Task: estimate the PBEsol result for hexagonal NbCu(10$\bar{1}$0) surface (P6$_3$/mmc, #194) (13.8 Å slab).
Answer: average nearest-neighbor distance 2.398 angstrom, z$_{max}$ − z$_{min}$ of the slab's atomic positions 11.28 angstrom and shortest interatomic distance 2.225 angstrom

Task: estimate the RPBE+D3 result for BAl3N4 (Cm) (remark: doubtful: it includes the strain energy of another functional's geometry).
Answer: formation energy per atom -1.1 eV/atom

Q: What does LDA give for orthorhombic ordered Sr$_{0.5}$Ca$_{0.5}$H$_2$(010) surface (Pmc2$_1$, #26) (13.9 Å slab)?
A: The E$_{vac}$ − E$_{CBM}$ is 1.4 eV.

Q: What does r²SCAN+D3(BJ) give for a two-dimensional structure of monoclinic W$_3$S$_5$Se (Cm, #8) (1-layer) (remark: doubtful)?
A: The ionisation energy is 5.6 eV.

Task: estimate the PBEsol result for Ba2SrHfTi2O9 (Cmmm) (remark: doubtful: the cell and its end members may not have kept one structure).
Answer: mixing energy relative to Ba$_2$SrTi$_3$O$_9$ and Ba$_2$SrHf$_3$O$_9$ in the Cmmm structure 10.14 meV atom⁻¹

Task: estimate the PBEsol result for Zr at the Y position (Zr$_\text{Y}$) (next to 1 Co) in rhombohedral Y$_2$CoAgBi$_2$ (R3m, #160) (substitution level 1/8).
Answer: calculated occupied-unoccupied gap 0.000 eV and calculated width of the largest electronic gap close to E$_F$ 0.275 eV

Q: What does PBE+D3(BJ) give for a sheet of Hf3TaSSe7 (Cm) (1 layer)?
A: The density of states N(E) averaged over approximately E$_F$ ± 0.2 eV is 0.327 states/eV per atom.

Q: What does PBE give for orthorhombic TiNiGe$_2$(100) surface (Pmn2$_1$, #31) (7.8 Å slab)?
A: The electron work function is 4.3 eV.

Task: estimate the PBEsol result for tetragonal SrZnPF (P4/nmm, #129).
Answer: lattice parameter along the a axis 3.986 angstrom and lattice constant c 8.913 angstrom
In the lab, it shows a = 4.032, c = 9.011 Å (diffraction).

Q: What does r²SCAN give for cubic IrSi(001) surface (P2$_1$3, #198) (9.5 Å slab)?
A: The electron work function is 4.7 eV.
Experiment gives IrSi (Pnma) a work function of 5.08 eV (photoemission in UHV).

Q: What does LDA give for orthorhombic ordered PdSn$_{0.5}$Ge$_{0.5}$(100) surface (Pmn2$_1$, #31) (7.1 Å slab)?
A: The average nearest-neighbor distance is 2.495 angstrom, the z$_{max}$ − z$_{min}$ of the slab's atomic positions is 5.377 angstrom and the shortest interatomic distance is 2.411 angstrom.

Q: What does PBEsol give for the (111) surface of Au3Li (Pm-3m) (4.6 Å film)?
A: The electron work function is 4.9 eV.

Q: What does MACE-MPA-0 (machine-learned potential) give for a neutral vacant Sc site (Vac$_\text{Sc}$) (site 2 of 3) in monoclinic Sc$_3$GaAlN$_5$ (Cm, #8) (vs. pure elements, 30 atoms/cell)?
A: The energy of formation is 7.1 eV.

Task: estimate the PBE result for tetragonal Sr$_2$HfZrO$_6$ (I4/m, #87).
Answer: mixing energy relative to SrHfO$_3$ and SrZrO$_3$ in the I4/mcm structure 0.071 meV atom⁻¹

Task: estimate the SevenNet-l3i5 (machine-learned potential) result for the (110) surface of W (Im-3m) (11.3 Å film).
Answer: surface energy 3.3 J/m^2
As measured, W (bcc, Im-3m) has a mean surface energy of 2.8 J/m².

Q: What does mBJ give for Bi at the Si position (Bi$_\text{Si}$) in orthorhombic ordered Ge$_{0.5}$Si$_{0.5}$O$_2$ (Cmmm, #65) (substitution level 1/4) (remark: doubtful)?
A: The calculated width of the largest electronic gap close to E$_F$ is 1.520 eV.

Q: What does PBE give for B at the C position (B$_\text{C}$) (site 3 of 3) in 6H-SiC (substitution level 1/24)?
A: The substitution energy is 2.1 eV.

Q: What does PBEsol give for Al at the Si position (Al$_\text{Si}$) (next to 3 Ge, 6 Si and 5 Ti) in orthorhombic ordered TiGe$_{0.5}$Si$_{1.5}$ (C222, #21) (substitution level 1/12)?
A: The lattice parameter along the a axis is 8.293 angstrom, the lattice constant b is 8.597 angstrom, the lattice constant c is 4.834 angstrom, the average of the 14 shortest interatomic distances from the doping site is 2.848 angstrom and the lattice volume change on a per-atom basis is 1.058 %.

Q: What does PBEsol give for rhombohedral TaTiSi$_2$(11$\bar{2}$0) surface (R$\bar{3}$m, #166) (3.6 Å slab)?
A: The density of states N(E) averaged over approximately E$_F$ ± 0.2 eV is 0.636 states/eV per atom.

Task: estimate the PET-OMat-S (machine-learned potential) result for the (100) surface of InGa2PSb2 (I-4m2) (4.3 Å film).
Answer: surface energy 0.3 J/m^2

Q: What does r²SCAN+rVV10 give for S at the P position (S$_\text{P}$) in tetragonal LaNi$_2$P$_2$ (I4/mmm, #139) (x_S = 25%)?
A: The density of states N(E) averaged over approximately E$_F$ ± 0.4 eV is 0.637 states/eV per atom.

Task: estimate the r²SCAN+D3(BJ) result for monoclinic Sb$_2$S$_3$ (C2/m, #12).
Answer: mean Sb–neighbor distance (3 nearest neighbors) 2.551 angstrom

Task: estimate the PBEsol result for a two-dimensional structure of GeP.
Answer: E$_{vac}$ − E$_{CBM}$ 3.9 eV

Q: What does PBE give for a neutral vacant Pd site (Vac$_\text{Pd}$) in orthorhombic Ag$_2$PdO$_2$ (Immm, #71) (vs. pure elements, 35 atoms/cell)?
A: The energy of formation is 1.2 eV.